Computed values

At the LDA level, Mg2HgZnSe4 [No. 121] shows a lowest optical-branch frequency at the BZ center (negative for an imaginary mode) of 25.50 1/cm. According to r²SCAN+D3(BJ), CaCdAsH [P63mc] (+0.5% uniaxial strain along [11-20]) has a lowest optical-branch frequency at the BZ center (negative for an imaginary mode) of 61.83 1/cm, a mean high-frequency relative permittivity of 8.182 and an isotropically averaged refractive index n(λ → ∞) of 2.860. At the SevenNet-l3i5 (machine-learned potential) level, CaC2-type strontium dicarbide (biaxial ε∥ = -2.4%, (110) plane) shows a strain energy per atom of 10.27 meV atom⁻¹ and an average in-plane stress (tensile positive) of -3.735 GPa. According to r2SCAN, beta-beryllia has a median energy of optical excitations of 15.16 eV. According to PBEsol, Zr5Sn3O16 [No. 1] has a formation energy from the elements of -2.79 eV atom⁻¹. At the PET-OMAD-S (machine-learned potential) level, Ag2GaBSeS3 [No. 1] shows a Hill shear modulus of 22.50 GPa, a VRH-averaged elastic modulus E of 60.96 GPa, a maximum phonon frequency at Γ (simulation cell) of 616.4 1/cm, an Ag2GaBS4–Ag2GaBSe4 mixing energy (I-4 endmembers as reference) of 1.282 meV atom⁻¹, a VRH Poisson's ratio of 0.354 and a polycrystalline longitudinal sound velocity of 4.394 km s⁻¹. According to r²SCAN+D3(BJ), AcHgO6I [No. 149] has a formation energy from the elements of -1.42 eV atom⁻¹. At the PBEsol level, ZrScAg2Ga2 [No. 12] shows an atomic volume of 17.9 Å³ per atom. At the PBEsol level, ZrPt3B [No. 221] (remark: without LO-TO splitting) shows a highest Γ-point phonon frequency of 492 1/cm. At the HSE06 level, Ga2Al5P4As3 [No. 160] (keeping the Ga2Al5P4Sb3 lattice) shows a calculated bandgap energy of 1.57 eV. At the rev-vdW-DF2 level, TaNi3 [No. 223] shows a formation energy from the elements of -0.30 eV atom⁻¹. At the optB88-vdW level, LaAg [No. 63] shows a formation energy from the elements of -0.30 eV atom⁻¹. According to OFR2, CaLiPb [No. 139] has a near-Fermi-level density of states (DOS, window half-width ≈ 0.2 eV) of 0.634 states/eV per atom. In the lab, unstrained Mn4N (Pm-3m) shows a volume of 11.57 Å³/atom (diffraction). At the r²SCAN+rVV10 level, epsilon-tetramanganese nitride (+1% axial strain in the [001] direction) shows an atomic volume of 12.6 Å³ per atom. When unstrained SiC (2H (wurtzite), P63mc) is measured, a = 3.08, c = 5.05 Å. When unstrained SiC (2H wurtzite, P63mc) is measured, the density is 3.2 g/cm³ (single crystal, X-ray density, X-ray diffraction). According to r2SCAN, 2H-SiC [P63mc] (-0.8% uniaxial strain along [1-100]) has a lattice parameter a of 3.057 angstrom, a c of 5.050 angstrom, a mass density of 3.242 g/cm^3, an average nearest-neighbour interatomic distance of 1.874 angstrom, a minimum first-shell distance around C of 1.874 angstrom and a first-shell C bond distance (max.) of 1.896 angstrom. At the PBEsol level, c-boron nitride (under uniaxial strain of +2% in the [001] direction, other dimensions fixed) shows a strain energy per atom of 5.519 meV atom⁻¹ and a uniaxial normal stress (compression negative) of 15.51 GPa. At the r²SCAN+D3(BJ) level, Ca3SnF2 [Cmcm] (remark: doubtful) shows a mean high-frequency relative permittivity of 9.033 and an isotropically averaged refractive index n(λ → ∞) of 3.006. At the r2SCAN level, In3AlP3Sb [No. 8] shows a lowest optical-branch frequency at the BZ center (negative for an imaginary mode) of 40.47 1/cm. According to rev-vdW-DF2, Au3Mn2 [No. 139] (remark: not the ground state) has a net magnetic moment μ of 1.59 μ_B/atom. At the SevenNet-l3i5 (machine-learned potential) level, MnAs4 [P-1] (remark: doubtful) shows a formation energy from the elements of -0.14 eV atom⁻¹. Experiment gives unstrained BaHgSe2 (Pmc21) a band gap of 1.56 eV (optical diffuse reflectance spectroscopy). According to r²SCAN+D3(BJ)+SOC, BaHgSe2 [Amm2] (-1% uniaxial strain along [100]) has a calculated minimum direct energy gap of 1.686 eV. According to r2SCAN, Rb3ICl2F6 [No. 12] has a maximum phonon frequency at Γ (simulation cell) of 454.1 1/cm and a RbClF2–RbIF2 mixing energy (R-3m endmembers as reference) of 2.295 meV atom⁻¹. According to PET-OMAD-S (machine-learned potential), CdZn3S4 [No. 160] (under an applied pressure of 3 GPa) has an atomic volume of 19.7 Å³ per atom. At the HSE06 level, Zr3GeO8 [No. 121] (biaxial ε∥ = -2%, (110) plane) shows a calculated bandgap energy of 5.53 eV.